We ran Stillinger-Weber (force field) on HgTe (F-43m) (-0.8% uniaxial strain along [110]) (remark: without LO-TO splitting) and found that its top zone-centre optical mode is 172 cm⁻¹. Experiment gives HgTe (zinc blende, F-43m) a highest zone-centre phonon of 116 cm⁻¹ (film, 1.5 K, resonant Raman scattering).

We ran MACE-MPA-0 (machine-learned potential) on zinc-blende aluminum monophosphide (+1.6% (111) biaxial strain) and found that its V/N is 21 Å³/atom.

When AgAu₃Sb (P2/m) is calculated with PBEsol, the V/N is 20 Å³/atom.

When Na2LiF3 (P-3m1) (+1% biaxial strain in the (0001) plane) is calculated with PET-OMAD-S (machine-learned potential), the lowest Γ-point phonon frequency excluding acoustic modes (imaginary reported as negative) is 116.5 cm⁻¹.